Calculations on yttrium indium nitride (YInN₂) in P4/mmm, tetragonal with LDA (remark: without LO-TO splitting) yield a highest phonon wavenumber at q = 0 (without LO–TO splitting) of 471 cm⁻¹. With PET-OMat-S (machine-learned potential), we obtain for magnesium zinc oxide (Mg₂ZnO₃) in P3̄m1, trigonal (+2% (0001) biaxial strain) (remark: without LO-TO splitting) a highest phonon wavenumber at q = 0 (without LO–TO splitting) of 575 cm⁻¹. With PBE, we obtain for In in Im-3m a cell volume per atom of 28.0 Å^3/atom. In experiments on In (I4/mmm), the volume is 26.14 Å³/atom (diffraction). With MACE-MPA-0 (machine-learned potential), we obtain for lead mercury sulfide (PbHgS₂) in R3̄m, rhombohedral a wavenumber of the lowest-lying optical phonon at the Brillouin zone centre (negative if imaginary) of 26.86 cm⁻¹. Calculations on Mn₃Sn intermetallic in P6₃/mmc, hexagonal (FM state) with r2SCAN yield a mean density of states in a window of roughly ±0.2 eV centred on EF of 0.852 states/eV per atom, a spin polarization ratio near the Fermi energy of -30.95 % and a highest spin magnetic moment among all atomic sites of 2.911 μB. Measurements on Mn3Sn (P63/mmc) find an ordered moment of 3 μB (for Mn, by neutron diffraction). With optB86b-vdW, we obtain for NbWIr₆ intermetallic in P6̄m2, hexagonal (under uniaxial strain of +2% in the [0001] direction, other dimensions fixed) a mean density of states in a window of roughly ±0.2 eV centred on EF of 0.479 states/eV per atom. Calculations on FeSbCl in Pmn2₁, orthorhombic (in the unit cell of FeBiCl) with LDA yield a mean density of states in a window of roughly ±0.2 eV centred on EF of 1.011 states/eV per atom, a spin polarization ratio near the Fermi energy of -55.64 % and a highest spin magnetic moment among all atomic sites of 2.408 μB. Calculations on ZrSn3S8 in R-3m with MACE-MPA-0 (machine-learned potential) (remark: without LO-TO splitting) yield a highest phonon wavenumber at q = 0 (without LO–TO splitting) of 319 cm⁻¹.